body-centered cubic Sr; PBEsol; electronic density of states near the Fermi level (within about 0.2 eV) 1.116 states/eV per atom; average v_F 2.903 10⁵ m/s
RuAl2 (space group I4/mmm), (100) surface, 4.7 Å film; PBEsol; workfunction 4.44 eV
Cd2SSe (space group R-3m), (11-20) surface, 6.0 Å film; PBEsol (remark: doubtful); electronic density of states near the Fermi level (within about 0.2 eV) 0.377 states/eV per atom
WMoN2 (space group Pmm2); RPBE; calculated VBM–CBM gap 0.00 eV
Ga4AlAs5 (space group R3m), (11-20) face, thickness t = 8.1 Å; PET-OMat-S (machine-learned potential); surface energy σ 0.58 J m-2
TiRuO4 (space group P-421m); WC; electronic density of states near the Fermi level (within about 0.4 eV) 0.520 states/eV per atom
NaPt3B (space group P6/mmm); rev-vdW-DF2; electronic density of states near the Fermi level (within about 0.4 eV) 0.292 states/eV per atom
ZrTi3O8 (space group Cm); PBE; calculated largest energy gap near the Fermi level 2.824 eV; calculated highest occupied to lowest unoccupied eigenvalue gap 2.824 eV
CdSn3O4, Ag_Sn defect (site 2 of 2) in a sheet, 8.33% Ag doping; PBE (remark: doubtful); workfunction 4.98 eV
Mo2SeTe3 (space group P3m1), neutral Te vacancy (site 2 of 3), 24-atom cell; r2SCAN+rVV10 (remark: doubtful); net spin magnetisation per cell 0.125 Bohr magnetons; maximum spin magnetic moment on a single atom 0.048 Bohr magnetons
rock-salt TiN (space group Fm-3m), Mo substituting for Ti, 1 in 16; PBE; electronic density of states near the Fermi level (within about 0.4 eV) 0.431 states/eV per atom
TiNiSi4 (space group R-3m); PBE (remark: doubtful: it includes the strain energy of another functional's geometry); formation energy per atom -0.34 eV/atom
wurtzite InN, Ge_N defect, site fraction 1/18; PBEsol; energy of substitution 2.98 eV
MnVO4 (space group Cmmm), (100) face, thickness t = 9.4 Å; MACE-MPA-0 (machine-learned potential); surface energy σ 0.82 J m-2
Au2SnTe3 (space group Imm2), (100) face, thickness t = 4.6 Å; PBEsol; electronic density of states near the Fermi level (within about 0.2 eV) 0.319 states/eV per atom
HfWO5 (space group Pmc21); PBEsol; volume per atom 16.8 Å³ per atom
Hf2WTiO8 (space group Cmmm), neutral V_O defect (next to 2 Hf and 1 Ti), supercell size: 24 atoms, reference: pure elements; PBEsol (remark: doubtful: it includes the strain energy of another functional's geometry); E_f 6.69 eV
ZrSnSe4 (space group C2/m), free-standing 2D crystal, 2-layer stack; PBE+D3(BJ); cleavage energy 0.41 J m-2
Ruddlesden-Popper Sr2TiO4 (space group I4/mmm); rigid-ion Morse (force field); volume per atom 13.8 Å³ per atom; vs experimental value: volume 13.58 Å³/atom (diffraction)
Zn5S3Se2 (space group R3m), (11-20) face, thickness t = 7.7 Å; PBE; calculated VBM–CBM gap 2.46 eV
Sb2Te3 (space group R-3m), free-standing 2D crystal, 3-layer stack; MACE-MPA-0+D3(BJ) (machine-learned potential); cleavage energy 0.51 J m-2
Ba2F2ICl (space group P4mm); r2SCAN+D4 (remark: doubtful: it includes the strain energy of another functional's geometry); ΔH_mix relative to BaFI (P4/nmm) and BaFCl (P4/nmm) 21.06 meV atom⁻¹
YNiSi3 (space group Cmmm), (100) surface, 3.9 Å film; r2SCAN; workfunction 4.43 eV
TaMoS4 (space group P-6m2), As_S defect (next to 3 Ta), biaxial ε_∥ = -1.2% on (0001), 6.25% As; LDA; electronic density of states near the Fermi level (within about 0.4 eV) 0.372 states/eV per atom
Lu3ScS4 (space group Pm-3m), neutral V_Sc defect, 32 atoms per supercell; r2SCAN+SOC; electronic density of states near the Fermi level (within about 0.4 eV) 0.397 states/eV per atom
NbWTe4 (space group P-6m2), neutral Nb_i defect, 24 atoms per supercell; LDA; electronic density of states near the Fermi level (within about 0.4 eV) 0.465 states/eV per atom
Ga8Se5Te3, free-standing 2D crystal; PBEsol+D3(BJ) (remark: doubtful); VBM depth below vacuum 5.47 eV
PtPd5Si3 (space group Amm2), (010) face, thickness t = 22.2 Å; r2SCAN; mean nearest-neighbour (NN) spacing 2.427 angstrom; distance between the top and bottom atomic planes of the slab 20.68 angstrom; shortest nearest-neighbor distance 2.336 angstrom
CaCdF4 (space group C2/m), (100) surface, 18.7 Å film; PBEsol; surface energy σ 0.40 J m-2
Cd4ZnTe5 (space group Imm2), (100) face, thickness t = 6.9 Å; PBE; surface energy σ 0.22 J m-2
HfTa2C3 (space group P-3m1), neutral V_Ta defect (site 2 of 3), supercell size: 48 atoms, reference: pure elements; PET-OMat-S (machine-learned potential); E_f 4.07 eV
B3P2N (space group Cmcm), free-standing 2D crystal, 2-layer stack; HSE06; E_vac − E_CBM 3.89 eV